Li2InICl2 (space group I-42m)
functional: DFT (PBEsol)
mean atomic volume: 25.7 Å3/atom

BaCuZn2 (space group R-3m, no. 166)
functional: DFT (PBEsol)
mean atomic volume: 22.8 Å3/atom

Cd4ZnHgSe5Te (space group Cm), -3% uniaxial strain along [001]
functional: r2SCAN meta-GGA
mean atomic volume: 28.7 Å3/atom

Al7PSb6 (space group I-4m2, no. 119)
functional: PET-MAD-S 1.6+D3(BJ) (machine-learned potential)
mean atomic volume: 27.7 Å3/atom

Cu6SiGe (space group Pmm2, no. 25), uniaxially strained by -2% along [100]
functional: MACE-MPA-0 (machine-learned potential)
mean atomic volume: 12.4 Å3/atom

Ag2InSbSe4 (space group I-4m2, no. 119), (001) plane strained biaxially by +1%
functional: CHGNet 0.3.0 (machine-learned potential)
mean atomic volume: 23.8 Å3/atom

gamma-selenium dioxide, (001) plane strained biaxially by -1%
functional: PET-OMat-S+D3(BJ) (machine-learned potential)
mean atomic volume: 14.5 Å3/atom
expt.: unstrained SeO2 (P42/mbc): volume = 14.65 Å³/atom (173 K, diffraction)

C6H11Cl3O2 (space group P21/c), at 4 GPa
functional: rVV10
mean atomic volume: 8.5 Å3/atom
expt.: C6H11Cl3O2 (P21/c) at ambient pressure: volume = 11.18 Å³/atom (203 K, diffraction)

In3Al2Sb3As2 (space group Cm, no. 8), under 0.5 GPa
functional: HSE06 hybrid DFT
mean atomic volume: 29.5 Å3/atom

BeHg3SeTe3 (space group Amm2, no. 38)
functional: MACE-MPA-0+D3(BJ) (machine-learned potential)
mean atomic volume: 30.1 Å3/atom

Pd4Au5 (space group C2/m)
functional: MS-PBEl
mean atomic volume: 16.0 Å3/atom

MnPtCoAl (space group F-43m, no. 216)
functional: DFT (PBEsol)
mean atomic volume: 12.9 Å3/atom